Simulation summary

CsCrTe2 (C2/m) by vdW-DF-cx => calculated band gap Eg 0.5 eV
orthorhombic TaNb3S8 (Immm) by HSE06 => calculated band gap Eg 0.0 eV
tetragonal MoCuAl4 (P4/mmm), (101) surface, 6.7 Å thick layer by HSE06 => calculated band gap Eg 0.0 eV
VGeO4 (I41md) by HSE06 => calculated band gap Eg 2.8 eV
triclinic Au3GeSb (P-1), (010) surface, 18.7 Å thick layer by LDA => calculated band gap Eg 0.0 eV
Ti2PtNi2 (P4/mbm), (100) surface, 6.7 Å film by HSE06 => calculated band gap Eg 0.0 eV
1T-SnSSe by HSE06@PBE => calculated band gap Eg 1.6 eV; vs expt.: SnSSe (alloy, P-3m1): band gap = 1.59 eV (nanostructure, diffuse reflectance)
orthorhombic Pd3Ag2Sn (Cmmm), (010) surface, 12.3 Å thick layer by HSE06 => calculated band gap Eg 0.0 eV
C40 TiSi2 (P6222) by HSE03 => calculated band gap Eg 0.0 eV; vs expt.: TiSi2 (face-centred orthorhombic, Fddd): band gap = 0 eV (a metal, no gap)
tetragonal ScTa4Fe5 (P4/mmm) by HSE06 => calculated band gap Eg 0.0 eV
InSiTe3 (C2/m), sheet, 2 layers by HISS => calculated band gap Eg 1.5 eV
ZrNi2Si2 (I4/mmm), (100) surface, 11.2 Å film by r2SCAN+rVV10 => calculated band gap Eg 0.0 eV
monoclinic Sn2PtSe6 (C2/m), 2D sheet, layer count 2 by HISS+SOC => calculated band gap Eg 1.8 eV
orthorhombic Y2CuSe (Cmcm) by r2SCAN => calculated band gap Eg 0.0 eV
Pd6NiAl2, film, in (001) orientation,, ~12 Å thick ({110} of the parent tetragonal lattice), outermost Al replaced by Mg by HSE06 => calculated band gap Eg 0.0 eV
monoclinic Mo2P3 (C2/m) by r2SCAN => calculated band gap Eg 0.0 eV